Task: estimate the r²SCAN result for CeB6 (space group Pm-3m) (+1% axial strain in the [111] direction).
Answer: V/N 10.0 Å³ per atom
When unstrained CeB6 (Pm-3m) is measured, the volume is 10.16 Å³/atom (338 K, diffraction).

Task: estimate the PBE result for zinc blende CdS (P = 1 GPa).
Answer: harmonic mean of the directional hole effective masses 0.296 m₀
In the lab, CdS (P63mc) at ambient pressure shows a hole mass of 0.8 m_e (density-of-states).